| Compound | Symmetry | System | experiment | Functional | Result |
|---|---|---|---|---|---|
| intermetallic PtCo3Ga4 | R3, #146 | NM calculation | - | r²SCAN-L | density of electronic states g(E) within roughly 0.4 eV on either side of the Fermi level 0.835 states/eV per atom |
| BaPb3 | R-3m | +2.25% uniaxial strain along [0001] | unstrained BaPb3 (R-3m): band gap = 0 eV (a metal, no gap) | PBEsol+D3(BJ) | computed energy gap 0.00 eV |
| intermetallic HfAu4 | I4/mmm, #139 | - | - | PBEsol+SOC | enthalpy of formation -0.38 eV atom⁻¹ |
| Cu3AsTe4 | I-42m | on the lattice of Cu3SbTe4 | - | DFT (PBEsol) | density of electronic states g(E) within roughly 0.2 eV on either side of the Fermi level 0.433 states/eV per atom |
| AsInO3 | Pnma, #62 | - | - | DFT (PBEsol) | K0 119 GPa |
| intermetallic TiW2Al6 | C222, #21 | pressure: 3 GPa | - | DFT (LDA) | density of electronic states g(E) within roughly 0.2 eV on either side of the Fermi level 0.794 states/eV per atom |
| intermetallic IrPt2Al4 | C2/m, #12 | - | - | DFT (r2SCAN) | density of electronic states g(E) within roughly 0.2 eV on either side of the Fermi level 0.314 states/eV per atom |
| Sr2HgSn | Pm-3m | - | - | DFT (PBEsol) | computed energy gap 0.00 eV |
| Ti2AlN | P63/mmc | +1.5% biaxial strain in the (11-20) plane | - | DFT (PBEsol) | density of electronic states g(E) within roughly 0.2 eV on either side of the Fermi level 0.476 states/eV per atom; strain energy per atom 5.965 meV atom⁻¹; mean in-plane stress σ∥ (positive = tensile) 5.220 GPa |
| C10H14N4O3 | P-1 | - | - | TASK | computed Eg^dir 3.440 eV |
| SrCa3Zr2S4Te4 | Amm2 | - | - | DFT (PBEsol) | average volume per atom 27.4 Å³ per atom |
| MgAgInSe2S | P1 | P1 order with 50% unlike pairs | - | MACE-MPA-0 (machine-learned potential) | enthalpy of formation -0.71 eV atom⁻¹ |
| Mn2FePtNi8 | Cm | - | - | DFT (PBEsol) | net spin moment 1.20 μB per atom |
| C4H6N2S2Ge | Pmmn | - | - | HSE06+D3 | computed Eg^dir 4.645 eV |
| scandium niobium vanadium oxide Sc2NbVO8 | I-4m2, #119 | - | - | RPA@r²SCAN | enthalpy of formation -3.04 eV atom⁻¹ |
| antiperovskite Sc3InN | Pm-3m | +1.5% uniaxial strain along [001] | unstrained Sc3InN (Pm-3m): volume = 17.60 Å³/atom (diffraction) | DFT (PBEsol) | average volume per atom 17.4 Å³ per atom |